Simulation summary

NbMo15 (space group Pm-3m) by GGA-PBEsol => volume per atom 15.4 Å^3/atom
θ-Al2Cu, -1.5% uniaxial strain parallel to [100] by r²SCAN => volume per atom 14.3 Å^3/atom; vs observed: unstrained Al2Cu (I4/mcm): volume = 14.96 Å³/atom (diffraction)
Ti3Pt4Bi4 (space group I-42m, tetragonal), biaxial ε_∥ = -1%, (100) plane by r²SCAN => volume per atom 22.7 Å^3/atom
C16H8N2 (space group P-1, triclinic) by r2SCAN+D3(BJ) => volume per atom 10.1 Å^3/atom; vs observed: volume = 10.38 Å³/atom (103 K, diffraction)
Y2TiMoCSi2 (space group Cm), Cm order with 33% unlike pairs by r²SCAN => volume per atom 17.9 Å^3/atom
A15 V3Au (space group Pm-3n, cubic), +0.5% uniaxial strain parallel to [001] by MS-PBEl => volume per atom 14.2 Å^3/atom; vs observed: unstrained V3Au (Pm-3m): volume = 15.57 Å³/atom (diffraction)
Au7Ag2In2 (space group C2/m, monoclinic) by r²SCAN => volume per atom 19.3 Å^3/atom
anti-La2O3-type Mg3N2, biaxial ε_∥ = -3%, (11-20) plane by r²SCAN => volume per atom 11.0 Å^3/atom
MgZnSn2As4 (space group C2, monoclinic) by GGA-PBEsol => volume per atom 26.3 Å^3/atom
Sb2O2Te (space group I4/mmm, tetragonal) by HSE => volume per atom 18.4 Å^3/atom
Ti2N2S (space group Cmc21), +1% uniaxial strain along [001] by r²SCAN => volume per atom 18.1 Å^3/atom
Mg2SnSiN4 (space group I-42m, tetragonal), +1% uniaxial strain parallel to [001] by HSE => volume per atom 12.0 Å^3/atom
PbGe2Br6 (space group C2/m, monoclinic) by SevenNet-l3i5 (machine-learned potential) => volume per atom 49.0 Å^3/atom
C2F6Hg2O6Se2 (space group P-1, triclinic), P = 1.5 GPa by rVV10 => volume per atom 14.5 Å^3/atom
In2CoNiBi2 (space group R3m, rhombohedral) by r²SCAN => volume per atom 21.3 Å^3/atom
H4MnAs3NS6 (space group R3, rhombohedral), biaxial ε_∥ = +1.5%, (0001) plane by r²SCAN => volume per atom 18.7 Å^3/atom; vs observed: unstrained H4MnAs3NS6 (R3): volume = 17.63 Å³/atom (93 K, diffraction)
Co3Ni5Al4 (space group P3m1, trigonal) by r²SCAN => volume per atom 11.4 Å^3/atom
MoIn2SbO8 (space group Cmmm) by GGA-PBEsol => volume per atom 12.2 Å^3/atom
CsNa2P (space group Pmmn, orthorhombic) by SCAN+rVV10 => volume per atom 31.1 Å^3/atom
WNb2S4Se2 (space group P3m1, trigonal), biaxial ε_∥ = +4.5%, (0001) plane by r2SCAN+D3(BJ) => volume per atom 21.9 Å^3/atom
PdAu3Ga6 (space group P3m1), at 4 GPa by GGA-PBEsol => volume per atom 17.6 Å^3/atom
Xe (space group P63/mmc, hexagonal) by r2SCAN+D3(BJ) => volume per atom 61.1 Å^3/atom
IrAl8 (space group I4/mmm, tetragonal), P = 5 GPa by r²SCAN => volume per atom 14.6 Å^3/atom
beta-SnSe (space group Cmcm) by rVV10 => volume per atom 28.2 Å^3/atom; vs observed: SnSe (Fm-3m): volume = 27.27 Å³/atom (diffraction)